zinc-blende cadmium telluride(110), 7.0 Å thick film by LAK => ionization potential 5.49 eV; vs measured: ionisation energy 5.78 eV ((110) face)
cubic cadmium sulfide(110) [#216], 14.4 Å thick film by GGA-PBE (remark: doubtful: it includes the strain energy of another functional's geometry) => E_surf 0.36 J m⁻²